Simulation summary

formula, space group, theory, average volume per atom [Å³ per atom], experimental value
wurtzite gallium(III) arsenide, P6_3mc, r2SCAN+rVV10, 22.5, GaAs (F-43m): volume 22.59 Å³/atom (diffraction)